Computed values

DFT-LDA predicts that Co7Mo3Ta3 (space group R3m) has a calculated band gap Eg of 0.00 eV.
Measurements on unstrained PtMn (P4/mmm) find a band gap of 0 eV (metallic, no gap). DFT (PBE) predicts that PtMn (space group P4/mmm) (+1.5% shear strain between [100] and [001]) has a calculated band gap Eg of 0.00 eV.
r2SCAN+rVV10 gives PtPd3Ge2Si2 (space group Amm2) a calculated band gap Eg of 0.00 eV.
DFT (PBEsol) predicts that ordered W0.5Mo0.5S1.5Se0.5 (space group P3m1) (under biaxial strain of +1.6% in the (0001) plane) has a calculated band gap Eg of 0.40 eV.
Experimentally, unstrained CrTe (B8_1 (NiAs type), P63/mmc) has a band gap of 0 eV (metallic, no gap). DFT (PBE) gives NiAs-type CrTe (space group P63/mmc) (under biaxial strain of -2.4% in the (11-20) plane) a calculated band gap Eg of 0.00 eV.
DFT (PBE) gives Ba2TiSnO6 (space group P4/mmm) (at 4 GPa) a calculated band gap Eg of 2.49 eV.
GW (G0W0 from PBE) gives ordered In0.5Ga0.5Se (space group P-6m2) a calculated band gap Eg of 1.22 eV.
In experiments on unstrained CuAu3 (ordered L1_2, Pm-3m), the band gap is 0 eV (metallic, no gap). DFT (PBEsol) predicts that CuAu3 (space group Pm-3m) (under biaxial strain of +1% in the (001) plane) has a calculated band gap Eg of 0.00 eV.